Calculated properties

Task: estimate the CHGNet 0.3.0+D3(BJ) (machine-learned potential) result for SnHf₃O₈ (space group P3m1).
Answer: cell volume per atom 30.0 Å³/atom

In the lab, Au2Bi (Fd-3m) shows a volume of 20.87 Å³/atom (diffraction).
Task: estimate the GGA-PBEsol result for Au₂Bi (space group Fd3̄m).
Answer: cell volume per atom 20.9 Å³/atom